IrNSr<sub>3</sub> [Pnma] / DFT-r2SCAN / cell volume per atom: 25.0 A^3/atom
As<sub>2</sub>HfTe<sub>3</sub> [Cmc2<sub>1</sub>] / r2SCAN+rVV10 / cell volume per atom: 27.7 A^3/atom
Be3As2 [Ia-3] / DFT-r2SCAN / cell volume per atom: 14.9 A^3/atom
3R-CS<sub>2</sub>Ta<sub>2</sub> [R-3m] / r2SCAN+rVV10 / cell volume per atom: 15.9 A^3/atom
Al<sub>4</sub>Cs<sub>5</sub>F<sub>17</sub> [P4/mmm] / DFT-r2SCAN / cell volume per atom: 15.7 A^3/atom
SSb<sub>2</sub>Tl<sub>2</sub> [R-3m] / r2SCAN+rVV10 / cell volume per atom: 32.0 A^3/atom
B2O3 [C2], no spin / DFT-PBE / cell volume per atom: 28.6 A^3/atom; vs experimental value: B2O3 (P3121): volume 9.05 Å³/atom (diffraction)
H<sub>4</sub>INO<sub>4</sub> [I4<sub>1</sub>/a] / r2SCAN+D4 / cell volume per atom: 11.1 A^3/atom
EuLi<sub>3</sub>MoN<sub>4</sub> [I222] / DFT-r2SCAN / cell volume per atom: 12.0 A^3/atom
Cs2HgCl4 [P21/m] / r2SCAN+rVV10 / cell volume per atom: 33.9 A^3/atom; vs experimental value: Cs2HgCl4 (Pnma): volume 35.38 Å³/atom (diffraction)
H<sub>6</sub>La<sub>2</sub>Mo [Fm-3m] / r2SCANh / cell volume per atom: 12.1 A^3/atom
CsAgH2 [Fd-3m] / DFT-r2SCAN / cell volume per atom: 19.6 A^3/atom
monoclinic Na₂CoO₃ [C2/m, No. 12] / DFT-HSE06 / cell volume per atom: 10.0 A^3/atom
I<sub>6</sub>Sr<sub>2</sub>V [R-3] / DFT-PBE / cell volume per atom: 47.1 A^3/atom
Co<sub>2</sub>O<sub>3</sub> [C2/m] / r2SCAN+U+rVV10 / cell volume per atom: 9.5 A^3/atom
Mn2Rh4Se3S5 [Pm] / DFT-r2SCAN / cell volume per atom: 18.1 A^3/atom
La2Sn5 [Cmmm] / DFT-PBE / cell volume per atom: 28.6 A^3/atom; vs experimental value: volume 27.70 Å³/atom (293 K, diffraction)
AsP<sub>3</sub>Re<sub>4</sub> [R3] / DFT-r2SCAN / cell volume per atom: 14.6 A^3/atom
BBeLa [P-6m2] / DFT-r2SCAN / cell volume per atom: 16.5 A^3/atom
Ca2FeSbO6 [P21/c] / r2SCAN+U / cell volume per atom: 11.7 A^3/atom
L21 AlCo<sub>2</sub>Mn / DFT-r2SCAN / cell volume per atom: 11.3 A^3/atom
Mn<sub>2</sub>MoO<sub>6</sub>Sc [R3] / DFT-r2SCAN / cell volume per atom: 11.3 A^3/atom
KBaVP2 [C2/m] / DFT-r2SCAN / cell volume per atom: 27.6 A^3/atom
CoNi<sub>2</sub>O<sub>6</sub>Te [R3] / DFT-r2SCAN / cell volume per atom: 10.4 A^3/atom
F<sub>6</sub>GeTl<sub>2</sub> [P-3m1] / DFT-HSE06 / cell volume per atom: 17.1 A^3/atom
O<sub>5</sub>V<sub>7</sub> [I4/mmm] / DFT-r2SCAN / cell volume per atom: 10.4 A^3/atom
CoCr<sub>2</sub>P [I-42m] / DFT-PBE / cell volume per atom: 11.2 A^3/atom
BaAgAl2Sn [P4/nmm] / DFT-r2SCAN / cell volume per atom: 25.4 A^3/atom
NiO<sub>4</sub>W [I4<sub>1</sub>md] / r2SCAN+U / cell volume per atom: 10.8 A^3/atom; vs experimental value: NiO4W (P2/c): volume 10.65 Å³/atom (diffraction)
Al<sub>2</sub>Rb<sub>2</sub>SSe<sub>3</sub> [C2/c] / HSEsol / cell volume per atom: 28.4 A^3/atom
BeOs [Pm-3m] / DFT-PBE / cell volume per atom: 11.0 A^3/atom
Br<sub>6</sub>K<sub>2</sub>Pt [P2<sub>1</sub>/c] / r2SCAN+D3 / cell volume per atom: 29.8 A^3/atom; vs experimental value: Br6K2Pt (Fm-3m): volume 30.80 Å³/atom (diffraction)